{"compound": "ZnHf2C(001)", "space_group": "#63", "system": "8.9 Å thick film", "method": "hybrid DFT (HSE06)", "calculated band gap [eV]": 0.00}
{"compound": "SrCu2As2", "space_group": "P4/nmm", "system": "(100) surface, 4.2 Å film", "method": "hybrid DFT (HSE06)", "calculated band gap [eV]": 0.00, "observed": "bulk SrCu2As2 (I4/mmm): band gap = 0 eV (metallic, no gap)"}
{"compound": "ZnMnSc6N2", "space_group": "#155", "method": "DFT (r2SCAN)", "calculated band gap [eV]": 0.00}
{"compound": "Ca3Mg2In2", "system": "(001) film, about 10 Å thick (on the ordered crystal's own axes), with Ba for the outermost Ca", "method": "hybrid DFT (HSE06)", "calculated band gap [eV]": 0.00}
{"compound": "BaGeAs", "system": "slab model of the (11-20) surface, thickness ≈ 9 Å", "method": "DFT (PBEsol)", "calculated band gap [eV]": 0.00}
{"compound": "ZnRhMg(001)", "space_group": "#139", "system": "13.6 Å thick film", "method": "hybrid DFT (HSE06)", "calculated band gap [eV]": 0.00}
{"compound": "BeZn2Te3", "system": "(100) film, about 8 Å thick ({110} on the underlying cubic axes), with O for the outermost Te", "method": "hybrid DFT (HSE06)", "calculated band gap [eV]": 2.01}
{"compound": "LiAuAgPO4", "space_group": "#82", "method": "DFT-LDA", "calculated band gap [eV]": 0.20}
{"compound": "ordered Mg0.4Zn0.6S", "space_group": "#44", "method": "hybrid DFT (HSE06)", "calculated band gap [eV]": 3.64}
{"compound": "SnMgSr(100)", "space_group": "#62", "system": "8.1 Å thick film", "method": "hybrid DFT (HSE06)", "remark": "doubtful: the gap is so narrow that the bands may be crossed or inverted", "calculated band gap [eV]": 0.09}
{"compound": "Y4Ru3Ni", "system": "(100) film, about 7 Å thick ({110} on the underlying cubic axes), with Co for the outermost Ni", "method": "hybrid DFT (HSE06)", "calculated band gap [eV]": 0.00}
{"compound": "Ca2LaYAg2Te6", "space_group": "C2/m", "method": "DFT (r2SCAN)", "calculated band gap [eV]": 1.21}
{"compound": "Sn2ZrSe6", "space_group": "#148", "system": "freestanding sheet, 3L", "method": "HSE06+D3", "calculated band gap [eV]": 1.06}
{"compound": "Al2PtSrSi(100)", "space_group": "#107", "system": "8.4 Å thick film", "method": "hybrid DFT (HSE06)", "calculated band gap [eV]": 0.00}
{"compound": "AgFe2S3(001)", "space_group": "#14", "system": "10.6 Å thick film", "method": "PBEsol+DMFT", "calculated band gap [eV]": 0.00}
{"compound": "HgRb2GeSe4(100)", "space_group": "#82", "system": "11.6 Å thick film", "method": "DFT (PBEsol)", "calculated band gap [eV]": 1.36}
{"compound": "BiInTe2(11-20)", "space_group": "#160", "system": "6.6 Å thick film", "method": "HISS", "calculated band gap [eV]": 0.85}
{"compound": "MoYN3(010)", "space_group": "#26", "system": "11.8 Å thick film", "method": "hybrid DFT (HSE06)", "calculated band gap [eV]": 2.06}
{"compound": "BiHgBaNa(110)", "space_group": "#216", "system": "5.7 Å thick film", "method": "HISS+SOC", "calculated band gap [eV]": 0.92}
{"compound": "antiperovskite Sc3InN", "space_group": "Pm-3m", "method": "HSEsol", "calculated band gap [eV]": 0.00}
{"compound": "In2TeSe", "space_group": "Cm", "system": "sheet, 1 layer", "method": "HISS", "calculated band gap [eV]": 2.35}
{"compound": "Al3PtTiTa", "space_group": "#186", "method": "DFT (r2SCAN)", "calculated band gap [eV]": 0.00}
{"compound": "Hf2Nb2CN2", "space_group": "Imm2", "system": "(100) surface, 11.0 Å film", "method": "hybrid DFT (HSE06)", "calculated band gap [eV]": 0.00}
{"compound": "Au4Cu4Sn", "space_group": "I4/m", "system": "(001) surface, 6.5 Å film", "method": "DFT (r2SCAN)", "calculated band gap [eV]": 0.00}